{"formula": "Cs2CaSnCl6", "sg": "P4, #75", "xc": "r2SCAN+rVV10", "total magnetic moment per atom [μB/atom]": 0.00}
{"formula": "CsAlTe2", "sg": "C2/c", "xc": "r2SCAN+rVV10", "total magnetic moment per atom [μB/atom]": 0.00}
{"formula": "BaLaInSe4", "sg": "P2_1, #4", "xc": "r2SCAN+rVV10", "total magnetic moment per atom [μB/atom]": 0.00}
{"formula": "NaMnAs", "sg": "P4/nmm", "xc": "r2SCAN", "total magnetic moment per atom [μB/atom]": 0.00}
{"formula": "SnAs2S2", "sg": "R-3m, #166", "xc": "rev-vdW-DF2", "total magnetic moment per atom [μB/atom]": 0.00}
{"formula": "GeSi2O6", "sg": "P3_2, #145", "xc": "r2SCAN", "total magnetic moment per atom [μB/atom]": 0.00}
{"formula": "Tl2ZnSiSe4", "sg": "I-42m, #121", "xc": "HSE06", "total magnetic moment per atom [μB/atom]": 0.00}
{"formula": "CsY2Ag3Te5", "sg": "Cmcm, #63", "xc": "r2SCAN", "total magnetic moment per atom [μB/atom]": 0.00}
{"formula": "Al5Rh(BO3)6", "sg": "P-3, #147", "xc": "r2SCAN", "total magnetic moment per atom [μB/atom]": 0.00}
{"formula": "CuPd3O4", "sg": "Pnnm, #58", "xc": "r2SCAN+rVV10", "total magnetic moment per atom [μB/atom]": 0.00}
{"formula": "CuFeO2", "sg": "I-4m2, #119", "xc": "r2SCAN+U", "total magnetic moment per atom [μB/atom]": 0.00, "expt.": "CuFeO2 (delafossite, rhombohedral, R-3m): saturation moment per atom 1.25 μB (powder, in a saturating field, 8 K, pulsed-field magnetization)"}
{"formula": "Ca2V2O7", "sg": "P21/c", "xc": "r2SCAN+U", "total magnetic moment per atom [μB/atom]": 0.00}
{"formula": "GaSbSe", "sg": "Pnma, #62", "xc": "r2SCAN+rVV10", "total magnetic moment per atom [μB/atom]": 0.00}
{"formula": "Ni3PH", "sg": "R-3c, #167", "xc": "r2SCAN", "total magnetic moment per atom [μB/atom]": 0.00}
{"formula": "Sc3HfAs4", "sg": "Pm-3m", "xc": "r2SCAN", "total magnetic moment per atom [μB/atom]": 0.00}
{"formula": "NaHf(CN2)N", "sg": "Cmme, #67", "xc": "r2SCAN", "total magnetic moment per atom [μB/atom]": 0.00}
{"formula": "InGa2N3", "sg": "Cmc2_1, #36", "xc": "r2SCANh", "total magnetic moment per atom [μB/atom]": 0.00}
{"formula": "SrSe2", "sg": "P63/mmc", "xc": "optB86b-vdW", "total magnetic moment per atom [μB/atom]": 0.00}
{"formula": "MgCdZn2Sb4", "sg": "P21", "xc": "r2SCAN", "total magnetic moment per atom [μB/atom]": 0.00}
{"formula": "NiPtO3", "sg": "P2_1/c, #14", "xc": "r2SCAN", "total magnetic moment per atom [μB/atom]": 0.00}
{"formula": "DyScSb2", "sg": "R-3m, #166", "xc": "r2SCAN+rVV10", "remark": "4f moments left out", "total magnetic moment per atom [μB/atom]": 0.00}
{"formula": "Cu7Hg6", "sg": "I-43m, #217", "xc": "r2SCAN", "total magnetic moment per atom [μB/atom]": 0.00}
{"formula": "RuOs3B4", "sg": "P-6m2, #187", "xc": "HSE06", "total magnetic moment per atom [μB/atom]": 0.00}
{"formula": "Cs2RbBiTe3", "sg": "P2_13, #198", "xc": "r2SCAN+rVV10", "total magnetic moment per atom [μB/atom]": 0.00}
{"formula": "FeOCl-type TiNI", "xc": "r2SCAN+rVV10", "total magnetic moment per atom [μB/atom]": 0.00}
{"formula": "RuSbAs", "sg": "Pmn2_1, #31", "xc": "r2SCAN+rVV10", "total magnetic moment per atom [μB/atom]": 0.00}
{"formula": "KGa2(N3)N2", "sg": "Cmc2_1, #36", "xc": "r2SCAN", "total magnetic moment per atom [μB/atom]": 0.00}
{"formula": "Zn2AsI", "sg": "I-42d, #122", "xc": "HSE06+D3", "total magnetic moment per atom [μB/atom]": 0.00}
{"formula": "TaWC", "sg": "P3m1", "xc": "r2SCAN", "total magnetic moment per atom [μB/atom]": 0.00}
{"formula": "BaY4Si5O17", "sg": "P2_1/m, #11", "xc": "HSE06", "total magnetic moment per atom [μB/atom]": 0.00}
{"formula": "TiTa2O7", "sg": "C2/m, #12", "xc": "r2SCAN+U", "total magnetic moment per atom [μB/atom]": 0.00}
{"formula": "YTiRuO6", "sg": "C2/m, #12", "xc": "r2SCAN", "total magnetic moment per atom [μB/atom]": 0.00}